Simulation summary

compound  symmetry  case  theory  remark  volume [Å3/atom]  measured
rhombohedral LaBaNO  R3m  -  MACE-MPA-0 (machine-learned potential)  -  20  -
orthorhombic TaW  Cmm2  -  EAM (force field)  -  17  -
hexagonal VGe2  P6222  -1% biaxial strain in the (0001) plane  MACE-MPA-0 (machine-learned potential)  -  14  -
tetragonal CuYSi  P4/nmm  at 1.5 GPa  optB88-vdW  -  18  CuYSi (P63/mmc) at ambient pressure: volume 18.49 Å³/atom (diffraction)
tetragonal AuAg3La4  P4/mmm  at 2 GPa  r2SCAN  -  27  -
CaAgAs  P-6m2  -  r2SCAN  -  23  CaAgAs (P-62m): volume 21.32 Å³/atom (diffraction)
YSc2In2N5  Immm  -  MACE-MPA-0 (machine-learned potential)  -  13  -
MoS3  Pnma  -  r2SCAN+rVV10  -  24  -
AlIn3Br12  C2  +0.8% biaxial strain in the (100) plane  rev-vdW-DF2  -  31  -
tetragonal AlW6Nb  P4/mmm  +2.4% biaxial strain in the (001) plane  CHGNet 0.3.0 (machine-learned potential)  -  16  -
cubic RuMo15  Pm-3m  -  SG4  -  15  -
tetragonal V2FeSi2  P4/mbm  -  SevenNet-0 (machine-learned potential)  doubtful: it relaxed to a cell whose proportions differ from the given one's by over 8%  13  -
tetragonal AlW6Ta  P4/mmm  -  EAM (force field)  -  16  -
δ-Ni2Si  -  +1% uniaxial strain along [010]  PBEsol  -  11  unstrained Ni2Si (Pnma): volume 10.92 Å³/atom (diffraction)
Ta2Sn3S6Se4  P3m1  at 1 GPa  r2SCAN+rVV10  -  22  -
C13H9NSe  P212121  at 1 GPa  HSE06+D3(BJ)  -  10  C13H9NSe (P212121) at ambient pressure: volume 10.91 Å³/atom (163 K, diffraction)
Sr4Hf3O10  I4/mmm  -  PBEsol  -  14  -
PtSSe  P3m1  at 6 GPa  rev-vdW-DF2  -  18  -
hexagonal Ga3Hf5  P63/mcm  -  r2SCAN  -  19  volume 19.48 Å³/atom (diffraction)
hexagonal Al6AgCo  P-6m2  -  MACE-MPA-0 (machine-learned potential)  -  16  -
rhombohedral Ga2BaGeO6  R-3  R-3 order with 33% unlike pairs  r2SCAN  -  14  -
rhombohedral Ni2RuSi4  R-3m  -  GFN1-xTB (tight binding)  -  15  -
monoclinic SnAgFrCl2F4  C2  -0.8% biaxial strain in the (001) plane  PBEsol  -  25  -
trigonal Ag2LiPt9  P-3m1  -1.6% biaxial strain in the (0001) plane  PBEsol  -  15  -